Fe2AsSb (space group Amm2), +1% biaxial strain in the (001) plane
functional: PBEsol
net spin moment: 0.53 μB per atom

Mn2AsCl (space group P4mm, #99)
functional: LDA
net spin moment: 0.00 μB per atom

Ta4OsFe2Ir (space group R-3m, #166), -1.2% uniaxial strain along [0001]
functional: PBEsol
net spin moment: 0.43 μB per atom

Hf3MoSi4 (space group Pm, #6)
functional: PBE
net spin moment: 0.07 μB per atom

O3-lithium nickelate, on the lattice of LiMoO2
functional: PBEsol
net spin moment: 0.25 μB per atom

HfCrSb2 (space group P-3m1, #164), +2% biaxial strain in the (0001) plane
functional: PBEsol
net spin moment: 0.00 μB per atom

TiVO4 (space group P-421m, #113), -1.5% uniaxial strain along [110]
functional: PBEsol
net spin moment: 0.17 μB per atom

Co3Pt2Ni3 (space group P-4m2), -2% biaxial strain in the (001) plane
functional: PBEsol
net spin moment: 0.97 μB per atom

VNi5Co4 (space group P4/mmm, #123)
functional: PBEsol
net spin moment: 0.80 μB per atom

Mn5FeSi2 (space group Amm2)
functional: r²SCAN
net spin moment: 2.20 μB per atom

Zr6MnTe2 (space group P-62m, #189), +3% biaxial strain in the (10-10) plane
functional: PBE
net spin moment: 0.21 μB per atom

CoCu3 (space group Pmm2)
functional: RPBE
net spin moment: 0.37 μB per atom

manganese dibromide, sheet, +1% biaxial strain in its plane
functional: r2SCAN0
net spin moment: 1.67 μB per atom

CrBO3 (space group R-3c)
functional: SCAN
net spin moment: 0.60 μB per atom

VPtSi (space group F-43m, #216)
functional: PBE
net spin moment: 0.33 μB per atom

Ti5V2Ag21 (space group P-3m1, #164)
functional: PBE
net spin moment: 0.25 μB per atom

CaMnSSe (space group Cm, #8), +1.6% uniaxial strain along [100], other dimensions held
functional: PBEsol
net spin moment: 0.00 μB per atom

L12 FePd3 (space group Pm-3m), +2.4% biaxial strain in the (110) plane
functional: PBEsol
net spin moment: 1.08 μB per atom
experimental value: unstrained FePd3 (Cu3Au type (L1_2), Pm-3m): saturation moment per atom = 0.975 μB

CaMnN2 (space group P63/mmc, #194), spins alternating (10-10) planes
functional: LDA
net spin moment: 0.00 μB per atom

cubic double perovskite strontium chromium rhenium oxide, -0.5% biaxial strain in the (001) plane
functional: PBE
remark: doubtful
net spin moment: 0.10 μB per atom
experimental value: Sr2CrReO6 (Fm-3m): saturation moment per atom = 0.129 μB (film, magnetometry)

NdPt3 (space group Pm-3m)
functional: PBEsol
net spin moment: 0.68 μB per atom

Fe6PtGe (space group P4/mmm, #123), -2.4% uniaxial strain along [001], other dimensions held
functional: PBE
net spin moment: 1.78 μB per atom

Fe2PtNi (space group Cmmm, #65), -3% biaxial strain in the (010) plane
functional: PBEsol
net spin moment: 1.55 μB per atom

Co5Pt3SiGe3 (space group P3m1, #156)
functional: LDA
net spin moment: 0.10 μB per atom